In2Si2O7 (C2/m) by DFT-HSE06 → atomic volume 12.0 Å^3/atom; vs measured: volume 11.89 Å³/atom (300 K, diffraction)
InSbSTe2 (Cm, monoclinic) by SCAN → density of states within about 0.2 eV of the Fermi energy 0.440 states/eV per atom
LiIrNiGa (F-43m, cubic), lattice fixed to that of MgIrNiGa by DFT-PBEsol → stiffness matrix element C44 76.36 GPa, highest spin magnetic moment among all atomic sites 0.000 μ_B, Poisson's ratio from the Hill-averaged bulk and shear moduli 0.283, longitudinal wave velocity of the polycrystalline aggregate 4.145 km s⁻¹, transverse acoustic velocity vT in polycrystalline form 2.279 km s⁻¹, elastic Debye temperature θD 318.3 K
NiPt5Zn4 (P4/mmm, tetragonal) by DFT-HSE06 (remark: doubtful) → E_form -0.65 eV/atom